| crystal | space group | system | functional | remark | result | expt. |
|---|---|---|---|---|---|---|
| rutile-type silica | - | - | DFT-PBE | - | computed widest band gap in the vicinity of the Fermi level 5.248 eV; computed energy gap between occupied and unoccupied states 5.248 eV | optical gap 8.75 eV (single crystal, 290 K, optical absorption threshold) |
| NaSbSe₂ | #166 | bromine dopant on a selenium site (BrSe), substituted fraction x = 1/32 | SCAN | - | computed widest band gap in the vicinity of the Fermi level 0.812 eV; computed energy gap between occupied and unoccupied states 0.000 eV | undoped NaSbSe2 (Fm-3m): band gap 1.3 eV (298 K, approximate) |
| magnesium silicon nitride | #160 | oxygen dopant on a nitrogen site (ON) (3-fold site), substituted fraction x = 1/14 | HSE06@PBE | - | computed widest band gap in the vicinity of the Fermi level 1.052 eV; computed energy gap between occupied and unoccupied states 1.052 eV; net μ_spin per cell 0.999 μ_B; maximum site-projected spin moment 0.196 μ_B | undoped MgSiN2 (Pna21): band gap 5.6 eV (X-ray emission and absorption) |
| InGa₂Al₃N₆ | #1 | neutral gallium vacancy defect (VGa) (site 1 of 2), simulation box of 24 atoms | DFT-HSE06 | doubtful | computed widest band gap in the vicinity of the Fermi level 0.726 eV | - |
| Ga₅AlN₆ | #8 | neutral gallium vacancy defect (VGa) (site 4 of 5), simulation box of 36 atoms | DFT-PBE | - | computed widest band gap in the vicinity of the Fermi level 1.692 eV; computed energy gap between occupied and unoccupied states 0.100 eV | - |
| CdZrO3 | R3c | Y substituting for Zr, 1 in 6 | DFT-PBEsol | - | computed widest band gap in the vicinity of the Fermi level 2.595 eV; computed energy gap between occupied and unoccupied states 0.000 eV | - |
| InGaAlAs₃ | #156 | - | rSCAN | - | computed widest band gap in the vicinity of the Fermi level 0.583 eV; computed energy gap between occupied and unoccupied states 0.583 eV | - |
| Cu₄SnP₁₀ | #160 | neutral copper vacancy defect (VCu) (3-fold site), simulation box of 30 atoms | DFT-r2SCAN | - | computed widest band gap in the vicinity of the Fermi level 0.739 eV; computed energy gap between occupied and unoccupied states 0.000 eV | - |
| magnesium diselenite | #60 | neutral magnesium self-interstitial (Mgᵢ), simulation box of 32 atoms | PBE0 | - | computed widest band gap in the vicinity of the Fermi level 4.748 eV; computed energy gap between occupied and unoccupied states 4.748 eV | - |
| cubic zinc telluride | - | neutral tellurium vacancy defect (VTe), simulation box of 32 atoms | SCAN | - | computed widest band gap in the vicinity of the Fermi level 1.813 eV; computed energy gap between occupied and unoccupied states 1.813 eV | undoped ZnTe (sphalerite, F-43m): band gap 2.2 eV |
| ordered Sn₀.₁₈₇₅Si₀.₃₁₂₅Ge₀.₅ | #1 | - | HSEsol | - | computed widest band gap in the vicinity of the Fermi level 0.581 eV; computed energy gap between occupied and unoccupied states 0.581 eV | - |
| ordered Mg₀.₅Zn₀.₅Te | #160 | indium dopant on a zinc site (InZn), substituted fraction x = 1/7 | DFT-PBEsol | doubtful: the moment doesn't fit the electron count, so bands are partly filled on this k-mesh | computed widest band gap in the vicinity of the Fermi level 0.901 eV; computed energy gap between occupied and unoccupied states 0.000 eV | - |
| spinel magnesium orthosilicate | - | neutral oxygen vacancy defect (VO), simulation box of 28 atoms | HSE06@PBE | - | computed widest band gap in the vicinity of the Fermi level 3.594 eV; computed energy gap between occupied and unoccupied states 3.594 eV | undoped Mg2SiO4 (forsterite, Pnma): band gap 8.7 eV (300 K, normal-incidence specular reflectance) |
| ordered Al₁.₅Ga₀.₅O₃ | #146 | - | r²SCAN0 | - | computed widest band gap in the vicinity of the Fermi level 8.033 eV; computed energy gap between occupied and unoccupied states 8.033 eV | Al1.5Ga0.5O3 (alloy, R-3c): band gap 7.88 eV (film, XPS energy-loss onset) |
| Ga6P3Sb2As | P1 | Cd substituting for Ga (site 1 of 3), 1 in 18 | r²SCAN+D4 | - | computed widest band gap in the vicinity of the Fermi level 0.649 eV; computed energy gap between occupied and unoccupied states 0.000 eV | - |
| MgZn2O3 | P3m1 | - | DFT-PBEsol | - | computed widest band gap in the vicinity of the Fermi level 1.062 eV; computed energy gap between occupied and unoccupied states 1.062 eV | MgZn2O3 (alloy, P63mc): band gap 3.99 eV (film, optical transmission) |
| InAl₅N₆ | #146 | - | AM05 | - | computed widest band gap in the vicinity of the Fermi level 2.932 eV; computed energy gap between occupied and unoccupied states 2.932 eV | - |
| In₂Ga₂SSe₃ | #156 | - | HSE06@PBE | - | computed widest band gap in the vicinity of the Fermi level 1.234 eV; computed energy gap between occupied and unoccupied states 1.234 eV | - |
| Na₃GdBr₆ | #146 | neutral sodium vacancy defect (VNa) (site 3 of 3), simulation box of 30 atoms | DFT-PBE | - | computed widest band gap in the vicinity of the Fermi level 2.100 eV; computed energy gap between occupied and unoccupied states 0.000 eV | - |
| HfSn₃O₈ | #47 | palladium dopant on a tin site (PdSn) (site 2 of 3), substituted fraction x = 1/6 | DFT-PBE | - | computed widest band gap in the vicinity of the Fermi level 0.847 eV; computed energy gap between occupied and unoccupied states 0.847 eV | - |
| Sb4S3Te3 | - | Br substituting for S (5-fold site) in a sheet, 1 in 6 | DFT-r2SCAN | - | computed widest band gap in the vicinity of the Fermi level 0.626 eV; computed energy gap between occupied and unoccupied states 0.000 eV | - |
| α-germanium nitride | - | neutral nitrogen vacancy defect (VN) (site 2 of 4), simulation box of 28 atoms | DFT (LDA) | - | computed widest band gap in the vicinity of the Fermi level 1.432 eV; computed energy gap between occupied and unoccupied states 0.000 eV | - |
| Al4P2AsSb | Pm | - | PBE+rVV10L | - | computed widest band gap in the vicinity of the Fermi level 0.579 eV; computed energy gap between occupied and unoccupied states 0.579 eV | - |
| chalcopyrite silver gallium sulfide | - | - | HSE06@PBE | - | computed widest band gap in the vicinity of the Fermi level 2.128 eV; computed energy gap between occupied and unoccupied states 2.128 eV | band gap 2.73 eV |